Calculated properties

Crystal  Symmetry  Case  Theory  Remark  Result  observed
Al3Ga3B2P8  R3m  substitutional N on the P site (N_P) (site 1 of 8), 1 out of 24  HSE06  doubtful: it includes the strain energy of another functional's geometry  substitutional energy 0.2 eV  -
Sc2Ti2Sn2O  I4/mmm  (100) surface, 4.1 Å film  LDA  -  electron work function 3.6 eV  -
YbPdTl  P31m  Hf substituting for Yb, 1 in 9  PET-OMat-S (machine-learned potential)  -  substitutional energy 1.1 eV  -
AuPd  C2/m  substitutional Cu on the Au site (Cu_Au), 1 out of 18  PET-MAD-S 1.6 (machine-learned potential)  -  substitutional energy 0.0 eV  -
CaCO3-IIIb  P-1  (100) surface, 8.7 Å film  LDA  -  electron affinity (EA) 1.3 eV  -
Bi2Sr2O2Se3  C2/m  -  r2SCAN  -  lattice parameter a 13.57 angstrom; b-axis length 4.101 angstrom; lattice parameter c 9.579 angstrom  -
rock-salt PbTe  Fm-3m  -  PBEsol  -  volume per atom 33 Å³ per atom  volume 33.61 Å³/atom (298 K, diffraction)
(010)-oriented Co3RbO6 surface  C2/m  film thickness 4.2 Å  PBEsol  -  D(E) averaged from about 0.2 eV below to about 0.2 eV above EF 0.657 states/eV per atom; spin polarization near the Fermi level -56.02 %; largest on-site spin moment 1.752 Bohr magnetons  -